{"compound": "LiFe4N4", "space_group": "I4/m", "system": "(130) surface", "method": "r²SCAN", "work function φ [eV]": 4.34}
{"compound": "MnPt2", "space_group": "P4/mmm, no. 123", "system": "(103)-oriented surface", "method": "r²SCAN", "work function φ [eV]": 5.09}
{"compound": "YAlB4", "space_group": "P6/mmm, no. 191", "system": "(10-12)-oriented surface", "method": "r²SCAN", "work function φ [eV]": 3.73}
{"compound": "TmFePt6", "space_group": "P4/mmm, no. 123", "system": "(112)-oriented surface", "method": "r²SCAN", "work function φ [eV]": 4.89}
{"compound": "Mg2CoRh5B2", "space_group": "P4/mbm, no. 127", "system": "(311)-oriented surface", "method": "r²SCAN", "work function φ [eV]": 4.41}
{"compound": "Li2GaGe", "space_group": "P-3m1, no. 164", "system": "(0001)-oriented surface", "method": "GGA-PBEsol", "work function φ [eV]": 2.56}
{"compound": "Ti4Mn2InSn", "space_group": "P-4m2, no. 115", "system": "(113)-oriented surface", "method": "r²SCAN", "work function φ [eV]": 4.10}
{"compound": "Mn2Fe3Ge3", "space_group": "Cmcm, no. 63", "system": "(100)-oriented surface", "method": "r²SCAN", "work function φ [eV]": 4.89}
{"compound": "ScNi5", "space_group": "P6/mmm, no. 191", "system": "(30-31)-oriented surface", "method": "r²SCAN", "work function φ [eV]": 4.18}
{"compound": "Co2Ga3", "space_group": "P-3m1, no. 164", "system": "(02-21)-oriented surface", "method": "r²SCAN", "work function φ [eV]": 4.39}
{"compound": "Mn4CoGe", "space_group": "P4_2/mmc, no. 131", "system": "(210)-oriented surface", "method": "r²SCAN", "work function φ [eV]": 4.09}
{"compound": "MgFeIr2", "space_group": "Fm-3m, no. 225", "system": "(331)-oriented surface", "method": "r²SCAN", "work function φ [eV]": 4.27}
{"compound": "Mn2Fe3Al3", "space_group": "Immm, no. 71", "system": "(010)-oriented surface", "method": "r²SCAN", "work function φ [eV]": 4.25}
{"compound": "CrNCl", "space_group": "Pmmn, no. 59", "system": "(001)-oriented surface", "method": "r2SCAN+rVV10", "work function φ [eV]": 6.76}
{"compound": "VNiB", "space_group": "Pnma, no. 62", "system": "(001)-oriented surface, no spin", "method": "r²SCAN", "work function φ [eV]": 4.01}
{"compound": "HfFeP", "space_group": "Pnma", "system": "(101) surface, no spin", "method": "GGA-PBEsol", "work function φ [eV]": 3.66}
{"compound": "TiMo2Si", "space_group": "P42/mmc", "system": "(210) surface", "method": "r²SCAN", "work function φ [eV]": 4.34}
{"compound": "Ti4MnGaAl2", "space_group": "Pmmm, no. 47", "system": "(201)-oriented surface", "method": "r²SCAN", "work function φ [eV]": 4.40}
{"compound": "CrRu4Ga2Al", "space_group": "I4/mmm, no. 139", "system": "(001)-oriented surface", "method": "r²SCAN", "work function φ [eV]": 4.53}
{"compound": "α-FeSi2", "system": "(110)-oriented surface", "method": "r²SCAN", "work function φ [eV]": 4.96, "experimental value": "FeSi2 (Cmce): work function = 4.7 eV (film, ultraviolet photoelectron spectroscopy)"}
{"compound": "CoPd5Ge3", "space_group": "Amm2, no. 38", "system": "(140)-oriented surface", "method": "r²SCAN", "work function φ [eV]": 4.70}
{"compound": "WOs3", "space_group": "P6_3/mmc, no. 194", "system": "(20-21)-oriented surface", "method": "r²SCAN", "work function φ [eV]": 5.11}
{"compound": "hexagonal Mn3Ge", "space_group": "P63/mmc", "system": "(20-21) surface", "method": "r²SCAN", "work function φ [eV]": 4.21}
{"compound": "W2Mo2CH2", "space_group": "Pbam, no. 55", "system": "(010)-oriented surface", "method": "r²SCAN", "work function φ [eV]": 3.99}